With PET-MAD-S 1.6 (machine-learned potential), we obtain for RhPd2In3 (P4/mmm) an E_f of -0.6 eV/atom.

With DFT (LDA), we obtain for AlAsCdS (R3m, no. 160) a Debye temperature from elastic wave velocities of 303.0 K.

With DFT-r2SCAN, we obtain for NaScAs2O7 (C2) an E_f of -2.1 eV/atom.

Calculations on Ni2Ge (dinickel germanide) (P63/mmc, no. 194) (ε_biax = +1% in the (11-20) plane) with DFT-r2SCAN (remark: without LO-TO splitting) yield a highest optical phonon frequency at Γ of 299 1/cm.

With DFT-PBEsol, we obtain for Rb3AgF4 (Immm) a CBM effective mass of 0.65 mₑ.

With PET-OMat-S+D3(BJ) (machine-learned potential), we obtain for alpha-Bi2O5Se (+1.6% biaxial (100) strain at constant perpendicular cell length) (remark: without LO-TO splitting) a highest optical phonon frequency at Γ of 771 1/cm.

Calculations on CsLaSeTe (R3m, no. 160) with evGW0@PBEsol yield a theoretical band gap Eg of 2.8 eV.

Calculations on Ga3BP4 (R3m) (+1% uniaxial strain along [0001]) with GFN1-xTB (tight binding) yield a volume of 20 Å^3/atom.

Calculations on C2GeMg3N6 (C2/m, no. 12) with DFT-PBEsol yield a CBM effective mass of 0.67 mₑ.

Calculations on LaScGa2 (Fm-3m) with HISS yield a theoretical band gap Eg of 0.0 eV.

Calculations on Al4As3BSb2 (Cm, no. 8) (same cell size and shape as Ga4BAs3Sb2) with PET-OMat-S (machine-learned potential) (remark: without LO-TO splitting) yield a highest optical phonon frequency at Γ of 558 1/cm.

With DFT-r2SCAN, we obtain for AsBInN (R3m, no. 160) (+4.5% [1-100]/[0001] shear strain) an average DOS within approximately ±0.2 eV of the Fermi level of 0.029 states/eV per atom, an elastic strain energy of 4.356 meV atom⁻¹ and a shear stress τ of 2.048 GPa.

With DFT-PBEsol, we obtain for Ba2SSe3 (P1, no. 1) (remark: doubtful) a CBM effective mass of 0.08 mₑ.

With GW (G0W0@PBEsol), we obtain for AlInSb2 (P3m1, no. 156) (ε_biax = -2.25% in the (0001) plane) a theoretical band gap Eg of 0.9 eV.

With DFT-PBEsol, we obtain for Al4AsBi2Sb (I-4, no. 82) a volume of 29 Å^3/atom.

With r²SCAN+D4, we obtain for NaH3N3C3O3Cl (R3m, no. 160) (ε_biax = -0.75% in the (0001) plane) a static relative permittivity of 4.

Calculations on HfV3Ru4 (P4/mmm) with DFT-r2SCAN yield a theoretical band gap Eg of 0.0 eV.

With r²SCAN+SOC, we obtain for L12 InPt3 (Pm-3m, no. 221) (+1.2% axial strain in the [001] direction) a volume of 16 Å^3/atom. As measured, unstrained InPt3 (Pm-3m) has a volume of 15.86 Å³/atom (diffraction).

Calculations on FeO3V (R3, no. 146) with DFT-PBEsol (remark: without LO-TO splitting) yield a highest optical phonon frequency at Γ of 563 1/cm.

Calculations on CrB-type vanadium monoboride (Cmcm, no. 63) (-2.4% axial strain in the [010] direction) with DFT-r2SCAN yield a min. optical phonon freq. at Γ (imag. as negative) of 280.0 1/cm.

With PET-OMAD-S+D3(BJ) (machine-learned potential), we obtain for kesterite CZGeS (ε_biax = +1% in the (100) plane) an elastic strain energy of 0.947 meV atom⁻¹ and an average in-plane stress (σxx + σyy)/2 (tensile > 0) of 0.855 GPa.

With r²SCAN+D3(BJ), we obtain for AsInS3 (C2/m, no. 12) (same cell size and shape as InSbS3) a min. optical phonon freq. at Γ (imag. as negative) of -155.0 1/cm.

With DFT-HSE06, we obtain for AgMgPtZr (F-43m, no. 216) (remark: without LO-TO splitting) a highest optical phonon frequency at Γ of 254 1/cm.

With DFT-PBEsol, we obtain for PbO2 (plumbic oxide) (I41/amd, no. 141) (ε_biax = -3% in the (100) plane) (remark: without LO-TO splitting) a highest optical phonon frequency at Γ of 685 1/cm. When unstrained PbO2 (P42/mnm) is measured, the highest zone-centre phonon is 653 cm⁻¹ (Raman).

Calculations on Cs3MoNaO8W (P3m1, no. 156) with vdW-DF3-opt1 yield a volume of 20 Å^3/atom.

Calculations on Mg2SiO4 (dimagnesium silicate) (I-42d, no. 122) (under 6 GPa) with DFT-HSE06 yield a theoretical band gap Eg of 7.0 eV. In the lab, Mg2SiO4 (forsterite, Pnma) at ambient pressure shows a band gap of 8.8 eV.

With DFT-r2SCAN, we obtain for Rb2ZnCl4 (rubidium zinc chloride) (I4/mmm, no. 139) a CBM effective mass of 0.53 mₑ.

With DFT-HSE06, we obtain for AuCuGa2O4 (P-6m2, no. 187) a theoretical minimum direct band gap of 2.950 eV, a directionally averaged hole effective mass (harmonic mean) of 0.410 mₑ, a GH of 62.74 GPa, a polycrystalline Young's modulus (Hill) of 168.0 GPa, an elastic stiffness coefficient c11 of 260.3 GPa and an elastic stiffness coefficient c12 of 98.10 GPa.

Calculations on Ni2RhTa (P4/mmm, no. 123) with DFT-PBEsol yield an E_f of -0.5 eV/atom.

Calculations on AsCsGe (P3m1, no. 156) with PET-OMat-S (machine-learned potential) yield a volume of 32 Å^3/atom.

With DFT-r2SCAN, we obtain for Ca2ZnO3 (Cc) a mean distance d_avg of the 4 nearest atoms from the Ca site of 2.238 angstrom.

With GFN1-xTB (tight binding), we obtain for MoS3Se5W3 (P3m1, no. 156) (under 3 GPa) a volume of 17 Å^3/atom.